DFT results

Task: estimate the PET-MAD-S 1.6+D3(BJ) (machine-learned potential) result for ordered CdSe$_{0.5}$S$_{0.5}$ [P3m1] (2 + 2 superlattice).
Answer: average volume per atom 27 Å³ per atom

Q: What does PBEsol give for In4GaAl3P8 [I-4m2]?
A: The average volume per atom is 23 Å³ per atom.

Q: What does r²SCAN give for ScIn2N3 [Immm]?
A: The average volume per atom is 12 Å³ per atom.

Task: estimate the MS2 result for YRu2GeSi [I4mm].
Answer: average volume per atom 17 Å³ per atom

Q: What does WC give for Ti2Rh4SiGe [Cmmm]?
A: The average volume per atom is 14 Å³ per atom.

Task: estimate the r2SCAN+D3(BJ) result for Rb$_{2}$LiTcO$_{4}$ [I$\bar{4}$].
Answer: average volume per atom 16 Å³ per atom

Q: What does PBEsol give for Pt$_{4}$AuCuSn$_{2}$ [Amm2]?
A: The average volume per atom is 16 Å³ per atom.

As measured, SnO2 (P42/mnm) has a volume of 11.92 Å³/atom (diffraction).
Task: estimate the MS-B86bl result for tin dioxide [Pnma].
Answer: average volume per atom 12 Å³ per atom

Task: estimate the r2SCAN+D4 result for Cd2Zn3S4Se [I-4m2].
Answer: average volume per atom 22 Å³ per atom

Task: estimate the PBEsol result for Cu$_{2}$CdSnSTe$_{3}$ [Cm] (at 0.5 GPa).
Answer: average volume per atom 27 Å³ per atom

Task: estimate the SCAN+rVV10 result for Na$_{2}$ZnSiS$_{4}$ [I$\bar{4}$].
Answer: average volume per atom 21 Å³ per atom

Task: estimate the PBEsol result for MgCdZnS3 [P3m1] (-3.6% biaxial strain in the (0001) plane).
Answer: average volume per atom 21 Å³ per atom

Task: estimate the PBEsol result for TaRhRu [P6$_{3}$/mmc].
Answer: average volume per atom 15 Å³ per atom

Task: estimate the r²SCAN result for AlCoRuNi [Pmmm] (remark: doubtful).
Answer: average volume per atom 12 Å³ per atom

Task: estimate the HSE06 result for CaMgPH [R$\bar{3}$m].
Answer: average volume per atom 19 Å³ per atom

Task: estimate the r²SCAN result for In$_{2}$B$_{2}$AsP$_{3}$ [P3m1].
Answer: average volume per atom 18 Å³ per atom